Compound	Symmetry	Case	expt.	Theory	Remark	Result
trigonal ClNZn2	#156	ε_biax = +2% in the (0001) plane	-	PBE+D3(BJ)	-	lowest zone-centre optic mode frequency (negative when imaginary) 70.01 cm⁻¹
Mo2S3Se	-	sheet	-	MS2	doubtful	E_vac − E_CBM 4.0 eV
tetragonal O5TaV	#107	under 4 GPa	O5TaV (Pnma) at ambient pressure: volume 16.19 Å³/atom (diffraction)	PET-OMat-S (machine-learned potential)	-	cell volume per atom 17 A^3/atom
trigonal C2NbSi	#156	+1.5% [1-100] uniaxial strain	-	DFT (PBEsol)	-	average transverse strain -0.362 %
tetragonal ordered PbHf0.5Ti0.5O3	#99	-	-	SCAN	-	direction-averaged hole mass m_h (harmonic mean) 0.568 m_e
tetragonal CoGeNiSi	#99	ε_biax = -3% in the (100) plane	-	PET-OMat-S (machine-learned potential)	-	E_strain 10.72 meV per atom; mean in-plane stress (negative in compression) -5.280 GPa
NbWReS6	-	sheet, +1% uniaxial strain in its plane, at right angles to a shortest lattice vector	-	PET-MAD-S 1.6+D3(BJ) (machine-learned potential)	-	E_strain 1.136 meV per atom; σ_2D (uniaxial, tensile positive) 1.146 N/m
tetragonal BaFe2O6Pb	#123	ε_biax = -0.8% in the (001) plane	-	DFT (PBEsol)	-	magnetic moment per atom 0.7 μB per atom
monoclinic ordered Ge1.5Si1.5N4	#5	ε_biax = +2.25% in the (010) plane	-	DFT (PBE)	-	calculated minimum direct band gap 2.479 eV
HfTiO4	I41md	-	HfTiO4 (orthorhombic, Pbcn): optical gap 3.42 eV (film, annealed, indirect allowed transition, XPS Hf:Ti 0.38:0.62, optical absorption)	GW (G0W0@PBE)	-	calculated VBM–CBM gap 3.9 eV
tetragonal La2O6PbZn	#123	-	-	MACE-MPA-0+D3(BJ) (machine-learned potential)	-	enthalpy of formation -2.2 eV per atom
orthorhombic B4NiSc3	#71	-	-	DFT (PBE)	-	cell volume per atom 13 A^3/atom
trigonal MoNbS3Se	#156	under 6 GPa	-	GFN1-xTB (tight binding)	-	DOS within ~0.2 eV of E_F 0.738 states/eV per atom
orthorhombic HfSi	#65	in the TiSi lattice	-	WC	doubtful	DOS within ~0.2 eV of E_F 0.321 states/eV per atom
tetragonal O6RuSr2Ti	#123	+1.5% shear deformation between [100] and [001]	-	MACE-MPA-0 (machine-learned potential)	-	E_strain 0.611 meV per atom; shear stress τ 1.052 GPa
SrC2-II	C2/c	-1% uniaxial strain along [001]	unstrained SrC2 (C2/c): volume 19.25 Å³/atom (diffraction)	DFT (PBE)	-	cell volume per atom 20 A^3/atom
tetragonal GeHfN8Si4	#82	ε_biax = -4.5% in the (001) plane	-	GFN1-xTB (tight binding)	-	cell volume per atom 11 A^3/atom
monoclinic F7FeInSr	#15	-	-	r2SCAN meta-GGA	-	magnetic moment per atom 0.4 μB per atom
In2GaPSb2	I-4m2	-2% uniaxial strain along [001]	-	PBE0	-	calculated VBM–CBM gap 1.0 eV
cubic IrMn	#221	in the IrAl lattice	-	DFT (PBEsol)	-	magnetic moment per atom 2.0 μB per atom
In2BiF	P4/nmm	-	-	PBE+D3(BJ)	-	DOS within ~0.2 eV of E_F 0.272 states/eV per atom
monoclinic C5Ge3	#8	under 3 GPa	-	optB88-vdW	-	calculated VBM–CBM gap 0.2 eV
orthorhombic AsPSnZn	#24	+2% biaxial strain in (001), no Poisson relaxation	-	DFT (PBE)	-	E_strain 7.506 meV per atom; mean in-plane stress (negative in compression) 2.378 GPa
NaLiGa8	C2/m	-	-	DFT-LDA	doubtful: it includes the strain energy of another functional's geometry	enthalpy of formation -0.1 eV per atom
cubic CGe7	#215	+3% biaxial strain in (001), no Poisson relaxation	-	DFT (PBEsol)	doubtful	E_strain 19.12 meV per atom
cubic ordered Mg0.75Zn0.25O	#221	ε_biax = -0.8% in the (001) plane	-	HSE06@PBE	-	calculated VBM–CBM gap 4.0 eV
monoclinic O6RuSr2Zr	#12	-	-	WC	-	magnetic moment per atom 0.2 μB per atom
YScAl2N4	Pmmm	-	-	DFT (PBEsol)	-	enthalpy of formation -1.3 eV per atom
Zr3Al3C5	P63/mmc	-	-	DFT (PBEsol)	-	cell volume per atom 12 A^3/atom
tetragonal ordered Sn0.25Si0.75	#115	in the GeSi3 lattice	-	DFT (PBEsol)	without LO-TO splitting	highest optical phonon frequency at Γ 533 cm⁻¹
hexagonal AsI2Sr2Tl	#187	ε_biax = +2.25% in the (0001) plane	-	r2SCAN meta-GGA	-	E_strain 5.942 meV per atom; mean in-plane stress (negative in compression) 1.116 GPa
tetragonal CGe2Si	#115	-	-	PET-MAD-S 1.6 (machine-learned potential)	-	cell volume per atom 16 A^3/atom